Calculated properties

1. orthorhombic copper metagermanate: ωB97X (remark: not the ground state) computed width of the largest electronic gap close to E_F 8.410 eV, computed energy gap between occupied and unoccupied states 8.410 eV, largest single-site spin moment (m_max) 0.753 μ_B; vs measured: optical gap 3.5 eV (roughly, at an unstated temperature, from the absorption edge)
2. Zr₆GaBi₂ (P-62m), neutral Bi-site vacancy, 27-atom cell: r2SCAN average DOS within approximately ±0.4 eV of the Fermi level 0.625 states/eV per atom
3. La₂Sc₂Bi₂P (I4/mmm), neutral La-site vacancy, 35-atom cell, from the pure elements: PBEsol energy of formation 2.16 eV
4. antifluorite dicalcium stannide: r2SCAN0 computed width of the largest electronic gap close to E_F 1.828 eV, computed energy gap between occupied and unoccupied states 1.828 eV; vs measured: Ca2Sn (PbCl2 type, Pnma): band gap 0.9 eV
5. Ba2CuSi2O7 (P-421m), N substituting for O (site 1 of 3), 1 in 28: MACE-MPA-0 (machine-learned potential) substitution energy 4.67 eV
6. Mn2CoIn (F-43m), neutral Mn vacancy (next to 4 Co and 4 Mn), 32-atom cell, from the pure elements: N12 (remark: doubtful: it includes the strain energy of another functional's geometry) energy of formation 2.27 eV
7. Zr₂Ru₁₂Si₇ (P-6), substitutional Na on the Zr site (18-fold site), 1 in 4: vdW-DF3-opt2 average DOS within approximately ±0.4 eV of the Fermi level 0.848 states/eV per atom
8. L12 TiPt₃ (Pm-3m), substitutional Cd on the Ti site, 1 in 8: HSE06 (remark: doubtful) average DOS within approximately ±0.4 eV of the Fermi level 0.247 states/eV per atom
9. lime (calcia), substitutional Sr on the Ca site, 1 in 27: HSE06 computed width of the largest electronic gap close to E_F 5.284 eV, computed energy gap between occupied and unoccupied states 5.284 eV; vs measured: undoped CaO (Fm-3m): band gap 7.0 eV
10. ilmenite NiTiO3 (R-3), Si substituting for Ti, 1 in 8: r2SCAN+rVV10 (remark: not the ground state) net magnetic moment of the simulation cell (spin only) 16 μ_B, largest single-site spin moment (m_max) 1.655 μ_B
11. Ca8Y (I4/mmm): vdW-DF3-opt2 average DOS within approximately ±0.4 eV of the Fermi level 1.450 states/eV per atom
12. Cd2HgZnSe4 (P-4m2), neutral Zn vacancy, 32-atom cell, from the pure elements: PET-OMAD-S+D3(BJ) (machine-learned potential) energy of formation 2.99 eV